DFT results

formula, symmetry, case, functional, computed band gap [eV], lab value
SrB2SiS6, P1, -, GW (G0W0@HSE06), 4.41, -
PtPdTe4, P-3m1, -, LDA, 0.00, -
MnFeAl, P4/nmm, -, rMS-RPBEl, 0.00, -
vanadium disulfide, Pa-3, -, PBEsol+DMFT, 1.75, -
Nb₃V₂Cr, P2/m, -, HSE06, 0.00, -
CdSnGeZnS4, Pm, -, HSE06, 1.33, -
FrRb₂TaO₄, I-42m, "(001) biaxial strain, ε = +1%", MN15-L, 3.25, -
In₃BN₂P₂, P-4m2, -, sX-LDA, 0.00, -
LaAu₂ZnAl₂, P-3m1, in the unit cell of LaAu₂ZnGa₂, HSE06, 0.00, -
TiAuIn, F-43m, -, GW (G0W0@HSE06), 0.63, -
η-AuSn4, Ccce, -, TM, 0.00, -
ordered Sn₀.₁Ge₀.₃Si₀.₆, I-4m2, under uniaxial strain of -3% in the [110] direction, PBEsol, 0.00, -
gamma-TiCu, P4/nmm, shear strain of +3% between the [100] and [001] directions, SCAN, 0.00, -
NbMoS4, Amm2, -, HSE06+D3(BJ), 0.00, -
TiRuAuSn, I-4m2, -, HSE06, 0.00, -
AlB₂N₃, P3m1, "[11-20] axis strained by +1%, remaining dimensions unchanged", r2SCAN, 3.66, -
Ge₅SnS₅Te, P3m1, -, PBE0-1/3, 1.26, -
In₅GaP₅As, P3m1, "(11-20) plane strained biaxially by +2%, remaining dimensions unchanged", PBEsol0, 1.24, -
rubidium dibromoiodide, R-3m, -, r2SCAN+D3(BJ)-ATM, 2.00, -
half-Heusler HfPtGe, F-43m, at 10 GPa, HSE06, 1.66, -
W₄S₆TeSe, Cm, -, HSE06+D3, 1.58, -
niobium arsenide, I4₁md, -, PBEsol+DMFT, 0.00, "band gap = 0 eV (metallic, no gap)"
zinc tin arsenide, P-4m2, -, HSE12s, 0.52, ZnSnAs2 (I-42d): band gap = 0.65 eV
BaMgO2, P4/nmm, at 16 GPa, HSE06, 4.28, -
CrAl₂, P6/mmm, -, r2SCAN, 0.00, -
RbCu₂VS₄, Ama2, shear strain of +4.5% between the [100] and [010] directions, BLYP, 1.14, unstrained RbCu2VS4 (Ama2): band gap = 1.45 eV (optical measurement)
W₂SnS₃Se₃, Cm, "(001) biaxial strain, ε = -1.6%", HSE06+D3(BJ), 0.96, -
Cu₂HgPbSSe₃, Cm, -, r2SCAN+SOC, 0.00, -
YCoAl₅, P4/mmm, in the unit cell of ScCoAl₅, r2SCAN-L, 0.00, -
In6GaP4As3, R3m, -, GW (G0W0@r2SCAN), 0.86, -
Al₂GeS, I-42d, "(110) biaxial strain, ε = -1%", PBE0+SOC, 2.38, -
wurtzite ZnSe, P63mc, at 3 GPa, PBEsol, 1.44, "ZnSe (wurtzite, P63mc) at ambient pressure: band gap = 2.83 eV"